Calculated properties

According to WC, NbW6 [C2/m, No. 12] has a calculated band gap Eg of 0.00 eV.

According to r2SCAN, a two-dimensional structure of Si3H (+1% biaxial strain in its plane) has an electron affinity χ of 3.80 eV.

As measured, Ti (P63/mmc) has a volume of 17.66 Å³/atom (diffraction). At the RPBE level, α-Ti shows a V/N of 17.9 Å3/atom.

At the PBE+D3(BJ) level, rhombohedral InSe shows a V/N of 29.3 Å3/atom.